Simulation summary

Task: estimate the HSEsol result for SnTlAlHgBr4 in Cm, #8.
Answer: calculated energy band gap 0.84 eV

Q: What does HSE06 hybrid DFT give for SnSi5 in I-4m2, #119 (+1.2% [110] uniaxial strain)?
A: The calculated energy band gap is 0.85 eV.

Task: estimate the HSE12s result for GaNi2Fe2 in R-3m, #166.
Answer: calculated energy band gap 0.00 eV

Q: What does HSE03 give for Al2In3P4Sb in R3m, #160 (keeping the In3Al2As4Sb lattice)?
A: The calculated energy band gap is 0.00 eV.

Task: estimate the HSE06 hybrid DFT result for Sn2SrTe3 in P-3m1, #164.
Answer: calculated energy band gap 1.07 eV

Task: estimate the MGGAC result for CdTlSbCl6 in P312, #149.
Answer: calculated energy band gap 3.52 eV

Task: estimate the GFN1-xTB (tight binding) result for 10H-SiC in P3m1, #156 (at 4 gigapascals).
Answer: calculated energy band gap 2.29 eV
When SiC (α, P63mc) at ambient pressure is measured, the band gap is 3.02 eV (indirect).

Q: What does HSE06 hybrid DFT give for SnZr2N in R3m, #160 (keeping the Ti2SnN lattice)?
A: The calculated energy band gap is 0.00 eV.

Q: What does HSE03 give for W2MoGeC4 in P3m1 (+1% biaxial strain in the (11-20) plane)?
A: The calculated energy band gap is 0.00 eV.

Task: estimate the HISS+SOC result for NbTa3Hf2C6 in P-3m1, #164.
Answer: calculated energy band gap 0.00 eV

Task: estimate the HSE06 hybrid DFT result for La3P2Se in C2/m, #12.
Answer: calculated energy band gap 0.00 eV

Q: What does HSE06 hybrid DFT give for Cs4SiGeS6 in Cm, #8 (at 2 gigapascals)?
A: The calculated energy band gap is 3.71 eV.

Q: What does r2SCAN meta-GGA give for GaAl3O4 in P1, #1 (+2.4% [001] uniaxial strain, lateral dimensions fixed)?
A: The calculated energy band gap is 2.81 eV.

Q: What does MVS give for TiO2-B (+0.5% [001] uniaxial strain)?
A: The calculated energy band gap is 3.30 eV.
When TiO2 (TiO2 (B), C2/m) is measured, the band gap is 3.0 eV (n-type).

Task: estimate the HSE06 hybrid DFT result for Fr2BaCl4 in I4/mmm.
Answer: calculated energy band gap 5.59 eV

Q: What does HSE06 hybrid DFT give for EuZn in P4/mmm?
A: The calculated energy band gap is 0.00 eV.

Q: What does HSE06+D3(BJ) give for Tl2O2ClI in Pmm2 (+3.6% biaxial strain in the (001) plane)?
A: The calculated energy band gap is 0.69 eV.

Task: estimate the revM06 result for ZnAgPO4 in I-4, #82 (biaxially strained by +0.8% in the (001) plane).
Answer: calculated energy band gap 5.79 eV

Q: What does SOGGA give for SnIrCuS4 in Imma, #74?
A: The calculated energy band gap is 0.67 eV.

Task: estimate the PBEsol+DMFT result for MnPrSi in P4/nmm, #129 (remark: 4f levels left out).
Answer: calculated energy band gap 0.00 eV

Task: estimate the GGA-PBEsol result for hexagonal FeGe in P6/mmm, #191 (-3.6% [1-100] uniaxial strain).
Answer: calculated energy band gap 0.00 eV
Experiment gives unstrained FeGe (hexagonal kagome (CoSn type), P6/mmm) a band gap of 0 eV (metallic, no gap).

Task: estimate the r2SCAN meta-GGA result for B-V2O5 (biaxially strained by +3% in the (010) plane).
Answer: calculated energy band gap 1.57 eV
As measured, unstrained V2O5 (Pmmn) has a band gap of 2.17 eV.

Q: What does r2SCAN meta-GGA give for AlSe in R-3m, #166?
A: The calculated energy band gap is 1.47 eV.

Q: What does DFT-LDA give for Si4GeSn3 in Cm, #8?
A: The calculated energy band gap is 0.00 eV.

Q: What does sX-LDA give for InSc2YN4 in Pmmm, #47 (biaxially strained by +2.25% in the (010) plane, cell otherwise fixed)?
A: The calculated energy band gap is 1.51 eV.

Task: estimate the HSE06 hybrid DFT result for KRb3I4 in Cmmm, #65 (biaxially strained by -2% in the (001) plane).
Answer: calculated energy band gap 4.86 eV

Q: What does DSH give for NOClF4 in I4cm, #108 (at 1.5 gigapascals)?
A: The calculated energy band gap is 6.54 eV.

Task: estimate the DFT-LDA result for Cu3AuY2 in P4mm, #99.
Answer: calculated energy band gap 0.00 eV

Task: estimate the HSEsol result for WTi2S5Te in P3m1 (on the lattice of WMo2S5Te).
Answer: calculated energy band gap 0.00 eV

Q: What does HSE06 hybrid DFT give for NiGdO3 in R-3c, #167?
A: The calculated energy band gap is 0.00 eV.

Q: What does RS-DDH give for H2InI2Br3 in P1, #1?
A: The calculated energy band gap is 4.52 eV.

Task: estimate the HSE06 hybrid DFT result for Mg5CdO6 in P2/m (on the lattice of Mg5ZnO6).
Answer: calculated energy band gap 4.99 eV